PtSn4(110) surface in Ccce, 5.6 Å thick | r2SCAN meta-GGA | workfunction: 4.5 eV; vs measured: PtSn4 (orthorhombic PtSn4, Ccce): work function 4.7 eV (film, (010) face, photoemission secondary electron cut-off)
IrMoO5(010) surface in Amm2, 3.9 Å thick | DFT (PBE) | workfunction: 5.7 eV